Simulation summary

monoclinic W3Nb3C5 [Cm], +1.6% [100] uniaxial strain | PET-OMat-S (machine-learned potential) | average volume per atom: 11.9 Å^3/atom
monoclinic SnZrPb2O6 [Cm] | SevenNet-0 (machine-learned potential) (remark: without LO-TO splitting) | highest optical phonon frequency at Γ: 734 1/cm
cubic perovskite calcium ferrate(IV) [Pm-3m] | MS2 | electronic density of states near the Fermi level (within about 0.2 eV): 0.214 states/eV per atom | electron spin polarization in an energy window around EF: -34.32 %
monoclinic AlNb2N3 [C2/m] | PET-MAD-S 1.6 (machine-learned potential) | K0: 269 GPa
As4P3Br3, sheet, +2.4% uniaxial strain along a shortest lattice vector | DFT (PBEsol) (remark: doubtful) | ionization potential: 5.41 eV
tetragonal CeCsO2 [P4/mmm], +1% [001] uniaxial strain | DFT-LDA (remark: doubtful) | electronic density of states near the Fermi level (within about 0.2 eV): 1.221 states/eV per atom | electron spin polarization in an energy window around EF: 53.51 %
cubic GaPtLi2 [F-43m] | DFT (PBEsol) | electronic density of states near the Fermi level (within about 0.2 eV): 0.338 states/eV per atom | ⟨vF⟩: 8.668 10⁵ m/s
rock-salt lanthanum monoselenide [Fm-3m] | DFT (r2SCAN) | electronic density of states near the Fermi level (within about 0.2 eV): 0.590 states/eV per atom | ⟨vF⟩: 7.052 10⁵ m/s | Voigt–Reuss–Hill shear modulus: 34.08 GPa | polycrystalline Young's modulus (Hill): 88.56 GPa | second-order elastic constant C11: 179.9 GPa | second-order elastic constant C12: 20.48 GPa
orthorhombic WPb2O5 [Pnma] | DFT (PBE) | crystallographic density Dx: 9.405 g/cc | average nearest-neighbour interatomic distance: 2.058 Å | unit-cell edge length a: 7.442 Å | b: 5.584 Å | c-axis length: 11.53 Å | average nearest-neighbor distance at the 10-coordinate Pb site: 2.883 Å
orthorhombic Ti2SnBaO6 [Amm2] | WC (remark: doubtful: it includes the strain energy of another functional's geometry) | formation energy from the elements: -2.77 eV atom⁻¹
PbZrO2Se [P4/mmm] | DFT (PBEsol) | K0: 111 GPa
tetragonal SnHfSr2O6 [I4/m], ε_biax = -0.5% in the (001) plane | DFT (PBEsol) | unit-cell edge length a: 5.670 Å | c-axis length: 8.246 Å | crystallographic density Dx: 7.122 g/cc | average nearest-neighbour interatomic distance: 2.160 Å | minimum distance from O to its nearest neighbors: 2.051 Å | first-shell O bond distance (max.): 2.066 Å
orthorhombic RuHfSi2 [Pmma] | SevenNet-l3i5 (machine-learned potential) (remark: without LO-TO splitting) | highest optical phonon frequency at Γ: 402 1/cm
rhombohedral ordered In0.5Al0.5Sb [R3m], external pressure of 1.5 GPa | MACE-MPA-0 (machine-learned potential) | average volume per atom: 31.9 Å^3/atom
tetragonal PdCoMn2 [P4/mmm] | DFT (r2SCAN) | magnetic moment: 2.32 μB per atom
gray arsenic | DFT-LDA (remark: doubtful: it includes the strain energy of another functional's geometry) | relative total energy (Cmce phase taken as zero): -55.89 meV per atom
vacancy-ordered double perovskite caesium hafnium chloride, ε_biax = +1.5% in the (110) plane | PET-OMat-S+D3(BJ) (machine-learned potential) | strain energy: 0.932 meV per atom | direction-averaged in-plane stress σip (positive for tension): 0.295 GPa
monoclinic MoTaCN [Cm] | PET-OMAD-S (machine-learned potential) | average volume per atom: 10.4 Å^3/atom
tetragonal TaGe2 (tantalum digermanide) [I4/mmm], +2% [100] uniaxial strain | DFT-LDA | average volume per atom: 15.7 Å^3/atom; vs experiment: unstrained TaGe2 (P6222): volume 15.79 Å³/atom (diffraction)
Hf2ZrS5Se [P3m1], -0.75% biaxial strain in the (0001) plane | r2SCAN+D3(BJ) | direction-averaged hole mass mh (harmonic mean): 0.328 m₀ | strain energy: 1.509 meV per atom | direction-averaged in-plane stress σip (positive for tension): -1.329 GPa
tetragonal NiIrSr2O6 [I4/m], external pressure of 16 GPa | MACE-MPA-0 (machine-learned potential) | average volume per atom: 11.5 Å^3/atom
orthorhombic Sn2HfBa3O9 [Pmmm], constrained to the Ba3HfTi2O9 lattice | DFT (r2SCAN) | average nearest-neighbour interatomic distance: 2.193 Å | average nearest-neighbor distance at the 5-coordinate Sn site: 2.028 Å
L12 Ni3Pt, external pressure of 2 GPa | MEAM (force field) (remark: without LO-TO splitting) | highest optical phonon frequency at Γ: 283 1/cm
CoNbS4, sheet, +0.5% uniaxial strain along a shortest lattice vector | PW91 (remark: doubtful: the gap is so narrow that the bands may be crossed or inverted) | theoretical smallest valence-to-conduction band gap at the same k-point: 0.033 eV